First-principles data

r²SCAN run on η-TiNi₃ (P6₃/mmc) finished: volume per atom = 11.4 Å3/atom [measured: volume = 11.67 Å³/atom (diffraction)]
r2SCAN+rVV10 run on Pb₃InS₃Br (P3m1) finished: volume per atom = 28.4 Å3/atom